{"compound": "LaCu3Al2", "space_group": "P6/mmm", "method": "HSE12s", "V/N [Å^3/atom]": 18}
{"compound": "tetragonal Fe13Ir3", "space_group": "P4/mmm", "method": "SevenNet-l3i5 (machine-learned potential)", "V/N [Å^3/atom]": 12}
{"compound": "Zn7BeSe7Te", "space_group": "P3m1", "method": "DFT-PBEsol", "V/N [Å^3/atom]": 22}
{"compound": "Zn4Be3Se3Te4", "space_group": "R3m", "method": "DFT-r2SCAN", "V/N [Å^3/atom]": 24}
{"compound": "trigonal Hg3Mg5S7Se", "space_group": "P3m1", "method": "DFT (LDA)", "V/N [Å^3/atom]": 24}
{"compound": "tetragonal CrPt5", "space_group": "P4/mmm", "system": "(001) plane strained biaxially by +1%", "method": "PET-OMat-S (machine-learned potential)", "V/N [Å^3/atom]": 15}
{"compound": "HfTiIn4Al6", "space_group": "I-42m", "method": "PET-MAD-S 1.6 (machine-learned potential)", "V/N [Å^3/atom]": 20}
{"compound": "InBAsSb", "space_group": "P4/mmm", "method": "PET-MAD-S 1.6 (machine-learned potential)", "V/N [Å^3/atom]": 21}
{"compound": "orthorhombic Al5N3PAs", "space_group": "Imm2", "system": "(010) plane strained biaxially by +0.5%", "method": "DFT-PBEsol", "V/N [Å^3/atom]": 14}
{"compound": "TiRuPt2Si5", "space_group": "P3m1", "method": "PET-OMat-S (machine-learned potential)", "V/N [Å^3/atom]": 16}
{"compound": "BaCa3Te4", "space_group": "Cmmm", "method": "BLYP", "V/N [Å^3/atom]": 37}
{"compound": "monoclinic ZrPtS4", "space_group": "P2/m", "method": "rVV10", "V/N [Å^3/atom]": 21}
{"compound": "tetragonal LaZnNb2O7Cl", "space_group": "P4/mmm", "method": "DFT-PBEsol", "V/N [Å^3/atom]": 15}
{"compound": "tetragonal Cs4RbCuO2Se", "space_group": "P4/mmm", "method": "SevenNet-l3i5 (machine-learned potential)", "V/N [Å^3/atom]": 36}
{"compound": "tetragonal Ti3Fe2Ag", "space_group": "P4/mmm", "method": "DFT-r2SCAN", "V/N [Å^3/atom]": 14}
{"compound": "monoclinic Ba2MnP2O8", "space_group": "C2/m", "system": "(001) plane strained biaxially by -0.8%", "method": "CHGNet 0.3.0 (machine-learned potential)", "V/N [Å^3/atom]": 17, "measured": "unstrained Ba2MnP2O8 (P21/c): volume = 14.89 Å³/atom (diffraction)"}
{"compound": "monoclinic Mn13Co2", "space_group": "C2/m", "method": "DFT-r2SCAN", "remark": "doubtful", "V/N [Å^3/atom]": 14}
{"compound": "monoclinic C10H9BrClNO2", "space_group": "P2_1", "method": "rVV10", "V/N [Å^3/atom]": 10, "measured": "volume = 10.69 Å³/atom (110 K, diffraction)"}
{"compound": "tetragonal Pt2CuAl4", "space_group": "I4/mmm", "method": "OFR2", "V/N [Å^3/atom]": 15}
{"compound": "V2O5", "space_group": "Pbam", "method": "PET-OMAD-S (machine-learned potential)", "V/N [Å^3/atom]": 14, "measured": "V2O5 (Pmmn): volume = 12.91 Å³/atom (diffraction)"}
{"compound": "anatase hafnium dioxide", "space_group": "I4_1/amd", "method": "DFT-r2SCAN", "V/N [Å^3/atom]": 14, "measured": "HfO2 (P21/c): volume = 11.53 Å³/atom (diffraction)"}
{"compound": "monoclinic C10H2Cl2O2S2", "space_group": "P2_1/c", "system": "under an applied pressure of 6 GPa", "method": "r2SCAN+D3(BJ)", "V/N [Å^3/atom]": 11, "measured": "C10H2Cl2O2S2 (P21/c) at ambient pressure: volume = 14.55 Å³/atom (100 K, diffraction)"}
{"compound": "triclinic C4H5NO4S", "space_group": "P-1", "system": "(100) plane strained biaxially by +2%", "method": "rVV10", "V/N [Å^3/atom]": 10, "measured": "unstrained C4H5NO4S (P-1): volume = 10.29 Å³/atom (150 K, diffraction)"}
{"compound": "Ba2PtCuSb2", "space_group": "P-6m2", "system": "+1.5% biaxial strain in the (0001) plane", "method": "DFT-PBEsol", "V/N [Å^3/atom]": 29}